First-principles data

Formula & Space group & Case & Functional & Remark & Calculated lowest direct band-gap energy E$_{dir}$ [eV] & experiment \\
\hline
(010) monoclinic ordered AlP$_{0.4}$As$_{0.4}$Sb$_{0.2}$ surface & Cm, #8 & 8.0 Å thick film & SCAN & - & 1.543 & - \\
(100) orthorhombic CaO$_{2}$ surface & Pna2$_{1}$, #33 & 7.0 Å thick film & r²SCAN & - & 3.362 & - \\
orthorhombic BaCu$_{2}$HfSe$_{4}$ & I222, #23 & - & HSE & - & 2.322 & - \\
orthorhombic HfTi$_{2}$SiO$_{8}$ & Cmm2, #35 & - & HSE & - & 3.410 & - \\
(010) monoclinic Ag$_{2}$CdGeSeTe$_{3}$ surface & Cm, #8 & 4.4 Å thick film & r²SCAN & - & 1.463 & - \\
BeCdZnTe3 & P3m1 & (11-20) surface, 8.5 Å film & WC & - & 1.832 & - \\
(100) orthorhombic Sr$_{3}$AsBi surface & Pmmn, #59 & 7.2 Å thick film & HSE & - & 0.407 & - \\
trigonal Ge$_{2}$Si & P-3m1, #164 & - & HSE & - & 1.105 & - \\
RbHS & P21/m & (010) surface, 15.1 Å film & GW (G0W0 from r2SCAN) & doubtful & 5.856 & - \\
monoclinic Hf$_{2}$TiS$_{2}$Se$_{4}$ & C2/m, #12 & two-dimensional (2D) nanosheet, 2L & r2SCAN-L & - & 0.398 & - \\
trigonal Cs$_{2}$Sb$_{2}$Al$_{2}$O$_{7}$ & P-3m1, #164 & - & TASK & - & 5.134 & - \\
(100) high-pressure UO$_{3}$ surface & - & 7.8 Å thick film & HISS & - & 4.620 & bulk UO3 (P21): band gap 2.17 eV (experimental value quoted from Idriss) \\